DFT results

compound  space group  case  method  atomic volume [Å³/atom]  expt.
platinum  -  -  rSCAN  15.3  volume = 15.09 Å³/atom (diffraction)
AlInN2  R-3m, No. 166  -  PET-OMat-S (machine-learned potential)  10.7  -
La6LuSc  Pmm2, No. 25  SL with (m, n) = (2, 2)  MACE-MPA-0 (machine-learned potential)  34.4  -
Al6SnAu  P4/nmm  2 + 2 superlattice  DFT (PBEsol)  17.6  -
AlAs2GaIn2P2  P1, No. 1  SL with (m, n) = (2, 2)  MACE-MPA-0 (machine-learned potential)  25.1  -
C2TiV  R-3m, No. 166  -  DFT (PBE)  9.5  -
CoPdNi  P3m1  -  PET-OMat-S (machine-learned potential)  12.5  -
BrClPd  R3m, No. 160  SL with (m, n) = (1, 1)  rev-vdW-DF2  22.4  -
3R-MoSSe  R3m  -  PBE+D3(BJ)  18.3  -
rock-salt HfN  Fm-3m  -  PET-OMat-S (machine-learned potential)  11.6  volume = 11.53 Å³/atom (diffraction)
MgCdZn2S4  P3m1  1 + 1 superlattice  DFT (PBEsol)  21.3  -
BrClCuLi  Pm, No. 6  SL with (m, n) = (2, 2)  PET-OMat-S (machine-learned potential)  22.1  -